| crystal | symmetry | case | functional | remark | result | experimental value |
|---|---|---|---|---|---|---|
| copper(II) selenide | P4/nmm | - | r²SCAN+D3(BJ) | - | formation energy from the elements -0.11 eV atom⁻¹ | CuSe (α, P63/mmc): formation enthalpy -39.5 kJ/mol (298.15 K, direct synthesis calorimetry) |
| AgCo | Cmmm | - | PW91 | - | D(E) averaged from about 0.2 eV below to about 0.2 eV above EF 0.974 states/eV per atom; spin polarization near the Fermi level -68.98 %; maximum local spin moment 1.733 μ_B | - |
| InGa2AlO6 | R3 | R3 order with 23% unlike pairs | PBE | doubtful: it includes the strain energy of another functional's geometry | relative energy vs. the R3 ordering with 54% heteroatomic pairs 4.760 meV/atom | - |
| sarcopside-type Ni3P2O8 | - | - | LDA+U | - | maximum local spin moment 1.726 μ_B | - |
| AlAg | C2/m | - | EAM (force field) | - | average volume per atom 16.7 Å³/atom | AlAg (R-3m): volume 17.18 Å³/atom (diffraction) |
| CoFe2Cr | I4/mmm | - | PBEsol | doubtful | formation energy from the elements 0.03 eV atom⁻¹ | - |
| ScInN2 | Cm | - | LDA | - | average volume per atom 14.3 Å³/atom | - |
| VWS3Te | P3m1 | - | PBE+D3(BJ) | - | density 6.913 g/cc; mean nearest-neighbour distance 2.436 Å; a-axis lattice constant 3.243 Å; c-axis lattice parameter 12.09 Å; avg. NN distance at the W site (3 neighbors) 2.397 Å | - |
| GaScO3 | R32 | - | WC | - | electron band mass 0.44 m₀ | - |
| Si2GeSn | R3m | +1% uniaxial strain along [0001] | PBE | - | D(E) averaged from about 0.2 eV below to about 0.2 eV above EF 0.068 states/eV per atom | - |
| TaInSe4 | P-6m2 | - | LDA | - | D(E) averaged from about 0.2 eV below to about 0.2 eV above EF 0.786 states/eV per atom | - |
| disilicon carbide | P3m1 | - | MEAM (force field) | - | average volume per atom 12.7 Å³/atom | - |